DFT results

Crystal & Symmetry & Theory & Result & observed \\
\hline
Mg2Al2Se3S2 & P-3m1 & r²SCAN+rVV10 & mean atomic volume 21.9 A^3/atom & - \\
VSiO3 & R-3 & r2SCAN & calculated density 4.66 g cm⁻³; energy of cohesion 6.21 eV atom⁻¹ & - \\
molybdenum & - & PBE & G-modulus 119 GPa; tensile modulus 310 GPa & shear modulus 117 GPa (297 K), Young's modulus 329 GPa (wire) \\
tricobalt tetroxide & Cmmm & r²SCAN+U & maximum local moment m_max 2.39 μ_B; saturation magnetization 0.00 T; modulus of the electron spin polarization P(E_F) 0.0 %; energetic preference for ferromagnetism over the lowest-lying alternative ordering -5 meV per magnetic atom & Co3O4 (spinel, Fd-3m): ordered moment 3.26 μB (powder, for Co, 4.2 K, neutron diffraction) \\
barium fluoroberyllate & I4_1/a & r²SCAN0 & formation energy per atom -4.01 eV atom⁻¹ & - \\
lithium nitride & Fm-3m & r2SCAN & calculated density 1.89 g cm⁻³; formation energy with respect to competing phases 143 meV/atom & Li3N (P6/mmm): density 1.3 g/cm³ \\
CsKPt3Se4 & Fmm2 & DD-r²SCANH with spin-orbit coupling & DD-r²SCANH E_g(min. direct) − E_g(fundamental) 0.18 eV & - \\
Al1 B2 Cr1 O6 & R-3 & PBE & maximum local moment m_max 2.45 μ_B; saturation magnetization 0.41 T; energetic preference for ferromagnetism over the lowest-lying alternative ordering 0.0 meV per magnetic atom & - \\
Mg3 Y1 & R-3m & PBE & net magnetization 0.00 μB/atom & - \\
yttrium borate & Pnma & r2SCAN & calculated density 4.59 g cm⁻³; formation energy with respect to competing phases 61 meV/atom; energy of cohesion 7.08 eV atom⁻¹ & - \\
Cs4 Ir1 O4 & C2/m & r2SCAN & maximum local moment m_max 1.17 μ_B; saturation magnetization 0.00 T; energetic preference for ferromagnetism over the lowest-lying alternative ordering -5 meV per magnetic atom & - \\
Ca(ClO4)2·4H2O & Fddd & an optimally tuned hybrid (PBE-based) & excess of the minimum direct energy gap over E_g as predicted by the optimally tuned hybrid 0.03 eV; optimally tuned α_SR 46.4 %; WF spread Ω for the orbital used to tune the hybrid 2.68 Å² & - \\
B1 Cu1 Zr1 & Cmcm & r2SCAN & G-modulus 100 GPa; tensile modulus 251 GPa & - \\
As2 Li1 Mn2 & Immm & r2SCAN & formation energy per atom -0.48 eV atom⁻¹ & - \\
Fe2 Ni1 Pd2 Pt3 & Pmm2 & r2SCAN & net magnetization 1.23 μB/atom & - \\
vanadium monoxide & Immm & PBE+U & calculated density 5.34 g cm⁻³ & VO (rock-salt, Fm-3m): density 5.758 g/cm³ (287 K) \\
orthorhombic germanium monosulfide & - & HSE06 & calculated smallest valence-to-conduction band separation at the same k-point 1.70 eV & smallest direct gap 1.7 eV (single crystal, 20 K, photoreflectance) \\
Cu1 Mn1 P1 & P4_2/mmc & r²SCAN+rVV10 & maximum local moment m_max 3.55 μ_B; saturation magnetization 0.00 T; energetic preference for ferromagnetism over the lowest-lying alternative ordering -264 meV per magnetic atom & - \\
KAlSi3O8 & C2 & r²SCAN0 & calculated smallest valence-to-conduction band separation at the same k-point 7.98 eV; calculated density 2.56 g cm⁻³; formation energy with respect to competing phases 7 meV/atom & KAlSi3O8 (triclinic (amazonstone), P-1): density 2.57 g/cm³ \\
rock salt cesium fluoride & - & HSE06 & calculated VBM–CBM gap 7.15 eV & band gap 9.8 eV (rock salt, mostly low-temperature values) \\
lithium calcium germanate & I-42m & HSE06 & calculated smallest valence-to-conduction band separation at the same k-point 6.23 eV & - \\
F6 Li1 Sc1 Sr1 & P2_1/c & DD-r²SCANH with spin-orbit coupling & calculated VBM–CBM gap 13.30 eV & - \\
O5 Ta1 U1 & Pma2 & r²SCAN+rVV10 & net magnetization 0.00 μB/atom & - \\
Cd1 Cl1 O2 Tl1 & C2/m & HSE06 & mean atomic volume 18.4 A^3/atom & - \\
VWC2 & P63/mmc & PBE & formation energy per atom -0.30 eV atom⁻¹ & - \\
Mg1 Ni1 O2 & P4/mmm & PBE & formation energy per atom -1.68 eV atom⁻¹ & - \\
As7 Mn6 O24 Rb1 & P2_1/m & r²SCAN+U & calculated smallest valence-to-conduction band separation at the same k-point 2.65 eV & - \\
F6 Li1 Pd2 & P4_2nm & r2SCAN & mean atomic volume 12.6 A^3/atom & - \\
Ca2 Cr1 O6 Sb1 & P-31c & r²SCAN+U & mean atomic volume 12.8 A^3/atom & - \\
CsBrO3 & R3m & r²SCAN0 & calculated VBM–CBM gap 6.85 eV & - \\
Br3 In1 Mg1 & Pnma & r²SCAN+rVV10 & formation energy per atom -1.32 eV atom⁻¹ & - \\
ScPt2Cd & Fm-3m & r2SCAN & mean atomic volume 17.3 A^3/atom & - \\